Simulation summary

Calculations on monoclinic Ti3Hf3N4O6 [Cm] with DFT-PBEsol yield a length of lattice vector a of 10.05 Å, a cell length b of 3.909 Å and a length of lattice vector c of 10.19 Å.
With DFT-PBEsol, we obtain for C substituting for N in ZrN [Cmcm] (under -1.5% of biaxial strain in the (11-20) plane, 12.5% C) a length of lattice vector a of 3.212 Å, a cell length b of 5.400 Å, a length of lattice vector c of 5.360 Å, an average nearest-neighbor distance at the 6-coordinate dopant site of 2.265 Å and an atomic volume change ΔΩ/Ω0 of 0.578 %.
Calculations on α-PbO2-type tin(IV) oxide [Pbcn] with DFT-PBE yield a length of lattice vector a of 4.794 Å, a cell length b of 5.830 Å, a length of lattice vector c of 5.312 Å, a crystallographic density Dx of 6.743 g/cc, a ⟨dNN⟩ of 2.066 Å and a shortest interatomic distance of 2.066 Å. As measured, it has a = 4.714, b = 5.727, c = 5.214 Å (powder, X-ray diffraction, on the paper's own axes). As measured, SnO2 (P42/mnm) has a density of 7 g/cm³ (288 to 298 K).
With DFT-PBEsol, we obtain for rhombohedral PbCdSSe [R3m] a length of lattice vector a of 4.076 Å and a length of lattice vector c of 19.92 Å.
Calculations on a Cd-for-Al substitution in rhombohedral AlInO3 [R32] (dopant: Cd, 12.5%) with DFT-PBE yield a length of lattice vector a of 5.279 Å, a length of lattice vector c of 13.92 Å, an average nearest-neighbor distance at the 6-coordinate dopant site of 2.271 Å and an atomic volume change ΔΩ/Ω0 of 2.965 %.
With DFT-PBE, we obtain for CdZnSSe [P3m1] a length of lattice vector a of 4.090 Å and a length of lattice vector c of 6.827 Å.
With DFT-PBEsol, we obtain for rhombohedral Sn5SSe4 [R-3m] a length of lattice vector a of 4.174 Å, a length of lattice vector c of 51.08 Å, a crystallographic density Dx of 6.084 g/cc, a ⟨dNN⟩ of 2.943 Å and a shortest interatomic distance of 2.886 Å.
Calculations on a Tl-for-Sr substitution in rhombohedral SnSrNCl [R3m] (dopant: Tl, 14.3%) with PBE+D3(BJ) yield a length of lattice vector a of 3.665 Å, a length of lattice vector c of 22.75 Å, an average nearest-neighbor distance at the 6-coordinate dopant site of 2.876 Å and an atomic volume change ΔΩ/Ω0 of -1.030 %.
With DFT-PBEsol, we obtain for orthorhombic NiPdGeSi [Pmm2] a length of lattice vector a of 3.238 Å, a cell length b of 3.338 Å, a length of lattice vector c of 4.963 Å, a crystallographic density Dx of 8.227 g/cc, a ⟨dNN⟩ of 2.434 Å and a shortest interatomic distance of 2.415 Å.
Calculations on an Au-for-Ni substitution in half-Heusler NiLuSb [F-43m] (1-in-8 replacement) with DFT-PBEsol yield a length of lattice vector a of 6.233 Å, an average nearest-neighbor distance at the 8-coordinate dopant site of 2.799 Å and an atomic volume change ΔΩ/Ω0 of 2.433 %.
With DFT-r2SCAN, we obtain for trigonal InBP2 [P3m1] a length of lattice vector a of 3.643 Å and a length of lattice vector c of 6.309 Å.
Calculations on a Mo-for-Ru substitution in cubic Al2CoRu [Fm-3m] (1-in-8 replacement) with DFT-PBE yield a length of lattice vector a of 5.891 Å, an average nearest-neighbor distance at the 8-coordinate dopant site of 2.629 Å and an atomic volume change ΔΩ/Ω0 of 1.110 %.
With DFT-PBEsol, we obtain for tetragonal Zn4GeSiO8 [I-4] a length of lattice vector a of 7.084 Å and a length of lattice vector c of 6.553 Å.
With r2SCAN+D3(BJ), we obtain for monoclinic ZrHf2S2Se4 [Cm] a length of lattice vector a of 13.79 Å, a cell length b of 3.718 Å and a length of lattice vector c of 8.861 Å.
Calculations on an Al-for-Mn substitution in tetragonal MnSrSbF [P4/nmm] (1-in-8 replacement) with DFT-PBEsol yield a length of lattice vector a of 4.203 Å, a length of lattice vector c of 9.422 Å, an average nearest-neighbor distance at the 8-coordinate dopant site of 2.855 Å and an atomic volume change ΔΩ/Ω0 of 0.227 %.
With PBE+D3(BJ), we obtain for trigonal Al4TeSeS2 [P3m1] a length of lattice vector a of 3.728 Å and a length of lattice vector c of 16.14 Å.
With DFT-PBEsol, we obtain for a thin (11-20)-oriented layer of AuPd (thickness ≈ 8 Å) a length of lattice vector a of 4.656 Å, a cell length b of 4.846 Å and a ⟨dNN⟩ of 2.702 Å.
With PBE+D3(BJ), we obtain for molybdenite (molybdenum(IV) sulfide) [P63/mmc] (+2.4% biaxial strain in the (0001) plane) a length of lattice vector a of 3.224 Å and a length of lattice vector c of 11.97 Å. Experiment gives unstrained MoS2 (2H, P63/mmc) a = 3.15, c = 12.3 Å.
With DFT-PBEsol, we obtain for Be substituting for Al (site 1 of 4) in Ga2Al4PAs5 [P3m1] (25% Be) a length of lattice vector a of 3.932 Å, a length of lattice vector c of 19.14 Å, an average nearest-neighbor distance at the 4-coordinate dopant site of 2.299 Å and an atomic volume change ΔΩ/Ω0 of -4.721 %.
With DFT-PBEsol, we obtain for an Ag-for-Ru substitution in rhombohedral IrRu [R-3m] (1-in-16 replacement) a length of lattice vector a of 2.687 Å, a length of lattice vector c of 13.21 Å, an average nearest-neighbor distance at the 12-coordinate dopant site of 2.737 Å and an atomic volume change ΔΩ/Ω0 of 0.641 %.
Calculations on rhombohedral KO3Br [R3m] with DFT-r2SCAN yield a length of lattice vector a of 5.952 Å and a length of lattice vector c of 8.200 Å. Experiment gives it a = 6.01, c = 8.162 Å (295 K, powder X-ray diffraction).
Calculations on a P-for-N substitution (next to 4 Hf and 2 Zr) in triclinic ZrHfN2 [P-1] (1-in-16 replacement) with DFT-PBE yield a length of lattice vector a of 3.266 Å, a cell length b of 5.652 Å, a length of lattice vector c of 5.672 Å, an average nearest-neighbor distance at the 6-coordinate dopant site of 2.452 Å and an atomic volume change ΔΩ/Ω0 of 3.264 %.
Calculations on rhombohedral Cs2ClBr [R-3m] with DFT-PBE yield a length of lattice vector a of 5.110 Å, a length of lattice vector c of 25.09 Å, a crystallographic density Dx of 3.347 g/cc, a ⟨dNN⟩ of 3.590 Å and a shortest interatomic distance of 3.563 Å.
Calculations on stannite SnCdCu2Te4 with DFT-PBEsol yield a length of lattice vector a of 6.239 Å and a length of lattice vector c of 12.18 Å. In the lab, it shows a = 6.198, c = 12.256 Å (tetragonal).
With DFT-PBE, we obtain for α-cristobalite GeO2 [P41212] a length of lattice vector a of 5.078 Å and a length of lattice vector c of 7.313 Å. In experiments on GeO2 (P41212), a = 4.99, c = 7.06 Å (α-cristobalite type).
With DFT-PBE, we obtain for Hf6NbN7 [R-3m] a length of lattice vector a of 3.198 Å and a length of lattice vector c of 54.71 Å.
Calculations on a P-for-S substitution in trigonal GeSSe [P3m1] (1-in-9 replacement) with PBE+D3(BJ) yield a length of lattice vector a of 3.543 Å, a length of lattice vector c of 5.544 Å, an average nearest-neighbor distance at the 3-coordinate dopant site of 2.460 Å and an atomic volume change ΔΩ/Ω0 of -3.307 %.
With DFT-PBEsol, we obtain for orthorhombic ferric niobate [Cmmm] (biaxially strained by +2% in the (001) plane (tetragonal {001})) (remark: not the ground state) a length of lattice vector a of 6.659 Å, a cell length b of 6.833 Å and a length of lattice vector c of 2.994 Å.
With DFT-PBE, we obtain for α-germanium(II) telluride [R3m] a length of lattice vector a of 4.224 Å, a length of lattice vector c of 10.91 Å, a crystallographic density Dx of 5.918 g/cc, a ⟨dNN⟩ of 2.848 Å and an average distance d_avg from Te to the 3 nearest atoms of 2.848 Å. Measurements on it find a = 4.16, c = 10.677 Å (powder XRD) and a density of 6.14 g/cm³.
Calculations on tetragonal praseodymium oxide chloride [P4/nmm] with DFT (LDA) yield a length of lattice vector a of 3.917 Å, a length of lattice vector c of 6.682 Å, a crystallographic density Dx of 6.231 g/cc, a ⟨dNN⟩ of 2.535 Å and a shortest interatomic distance of 2.292 Å. As measured, it has a = 4.051, c = 6.802 Å (PbFCl type, 298 K).
Calculations on rhombohedral AlGa4As5 [R3m] with DFT-PBE yield a length of lattice vector a of 4.074 Å and a length of lattice vector c of 49.88 Å.
Calculations on a Ni-for-Co substitution (14-fold site) in monoclinic PtCo2Fe3 [P2/m] (dopant: Ni, 8.33%) with DFT-PBE (remark: doubtful: the cells may differ in a second way, such as a distortion that only some of them made, so their differences needn't come from the stated change) yield a length of lattice vector a of 6.481 Å, a cell length b of 2.774 Å, a length of lattice vector c of 8.482 Å, an average nearest-neighbor distance at the 14-coordinate dopant site of 2.689 Å and an atomic volume change ΔΩ/Ω0 of -0.103 %.